First-principles data

formula & symmetry & system & measured & theory & remark & result \\
\hline
Sn$_7$S$_2$Se$_2$Te$_3$ & R$\bar{3}$m & - & - & MACE-MPA-0 (machine-learned potential) & - & enthalpy of formation -0.4 eV atom⁻¹ \\
TaZnGa$_2$ & P4/mmm & - & - & optB88-vdW & - & electronic DOS in a window of about ±0.2 eV centered on the Fermi energy 0.503 states/eV per atom \\
4H hexagonal silver & - & +4.5% shear strain between [1-100] and [11-20] & - & PET-OMat-S (machine-learned potential) & - & energy relative to the unstrained structure 2.516 meV per atom; tangential stress 0.957 GPa \\
PbHgSe$_2$ & Amm2 & - & - & rev-vdW-DF2 & - & electronic DOS in a window of about ±0.2 eV centered on the Fermi energy 0.342 states/eV per atom; ⟨v$_F$⟩ 3.837 10⁵ m/s \\
Sr3Sc2O7 & I4/mmm & - & - & LAK & doubtful: the average over energy may be far from the value at the Fermi level itself, and can even change the other way & electronic DOS in a window of about ±0.4 eV centered on the Fermi energy 0.937 states/eV per atom \\
LuZnSn$_2$ & P4/nmm & - & - & HSE06 & - & cell volume per atom 23 A^3/atom \\
Fe$_2$Co$_2$Ni$_5$ & C2/m & - & - & PBEsol+DMFT & - & largest long-lived d-shell local moment in the paramagnetic state 2.174 μ_B; maximum short-time (τ = 0) d-shell moment 2.552 μ_B \\
RbCrS$_2$O$_8$ & P$\bar{3}$ & - & saturation moment per atom 0.25 μB (powder, 1.8 K, magnetisation against field) & OFR2 & - & net spin moment 0.2 μB/atom \\
CeY3Rh4P4 & C2 & - & - & r²SCAN & - & a 5.593 Å; lattice constant b 14.30 Å; c-axis lattice parameter 5.593 Å; volumetric mass density 6.996 g/cm3; average distance from each atom to its closest neighbor 2.554 Å; angle between the a and c axes of the conventional cell 90.22 ° \\
AgCuCl$_6$ & R$\bar{3}$ & at 3 GPa & - & r²SCAN & - & volume change -8.682 % \\
As$_2$SeTe$_2$ & R$\bar{3}$m & on the lattice of Sc2SeTe2 & - & r2SCAN+rVV10 & - & average distance from each atom to its closest neighbor 2.817 Å; average distance from the As site to its 6 nearest neighbors 2.828 Å \\
C$_8$H$_7$PO$_2$ & P2$_1$ & - & - & SevenNet-0+D3(BJ) (machine-learned potential) & doubtful: it relaxed to a cell whose proportions differ from the given one's by over 8% & enthalpy of formation -0.2 eV atom⁻¹ \\
Ba$_2$CaNbS$_6$ & C2/m & at 2 GPa & - & r²SCAN & - & maximum first-shell bond length around sulfur 2.702 Å; volume change -3.560 % \\
UNCl (uranium nitride chloride) & P4/nmm & - & - & PBEsol & - & largest on-site spin moment 1.949 μ_B \\
CuGaTi$_2$O$_6$ & R3 & -2.4% biaxial strain in the (10-10) plane & - & PBEsol & doubtful & directionally averaged hole effective mass (harmonic mean) 4.024 mₑ \\
BaEuCu$_2$Se$_2$F$_2$ & P4mm & -2% biaxial strain in the (001) plane & - & r²SCAN & - & net spin moment 0.9 μB/atom \\
AcRuCoO$_6$ & P312 & - & - & HSE06 & - & net spin moment 0.2 μB/atom \\
LiN3 & R-3m & +2.25% shear strain between [0001] and [1-100] & - & LDA & - & energy relative to the unstrained structure -0.454 meV per atom; tangential stress -0.606 GPa \\
Sn$_2$Ge$_2$Si$_3$ & R3m & - & - & BEEF-vdW & - & enthalpy of formation 0.1 eV atom⁻¹ \\
VPSe & Immm & +2.25% biaxial strain in the (001) plane & - & r²SCAN & - & maximum first-shell bond length around vanadium 2.794 Å; (001) out-of-plane strain -1.308 % \\
K2CdTiO4 & I-4 & - & - & vdW-DF-C09 & doubtful: the differences between the cells may be largely numerical noise or rounding & electron effective mass m* 0.69 mₑ \\
Mg3Pb3Se5Te & P3m1 & - & - & TM & - & electron effective mass m* 0.75 mₑ \\
SrIrNi & Imma & +1.6% uniaxial strain along [100], other dimensions held & - & HSE06 & - & computed band-gap energy 0.0 eV \\
SrPb$_3$ & Pm$\bar{3}$m & - & SrPb3 (P4/mmm): volume 30.84 Å³/atom (diffraction) & PET-OMAD-S (machine-learned potential) & - & cell volume per atom 30 A^3/atom \\
CoPtNi$_2$Cu$_4$ & I4mm & - & - & optB88-vdW & - & electronic DOS in a window of about ±0.2 eV centered on the Fermi energy 1.155 states/eV per atom; spin polarization near the Fermi level -60.93 %; largest on-site spin moment 1.608 μ_B \\
Zn$_2$La$_3$YO$_8$ & Amm2 & - & - & PBEsol & doubtful & directionally averaged hole effective mass (harmonic mean) 0.676 mₑ \\
Gd$_2$C (digadolinium carbide) & R$\bar{3}$m & -1% uniaxial strain along [0001] & - & PBEsol & - & cell volume per atom 22 A^3/atom \\
Rb$_3$ReO$_4$ & Imm2 & - & - & HSE06 & - & computed band-gap energy 3.1 eV \\
HfMo$_5$ & Cmmm & - & - & HSE06 & - & computed band-gap energy 0.0 eV \\
In$_3$Ga$_2$PSb$_4$ & Imm2 & - & - & PBEsol & - & electronic DOS in a window of about ±0.2 eV centered on the Fermi energy 0.043 states/eV per atom \\
Fe$_2$CoNiB$_4$ & Pm & Pm order & - & PBEsol & doubtful: it relaxed to a cell whose proportions differ from the given one's by over 8% & electronic DOS in a window of about ±0.4 eV centered on the Fermi energy 0.477 states/eV per atom; spin polarization near the Fermi level -11.73 %; largest on-site spin moment 0.746 μ_B; ΔE relative to the Amm2 configuration -3.882 meV per atom \\
TaTiSi & P4/nmm & - & - & r2SCAN+rVV10 & - & electronic DOS in a window of about ±0.2 eV centered on the Fermi energy 0.507 states/eV per atom \\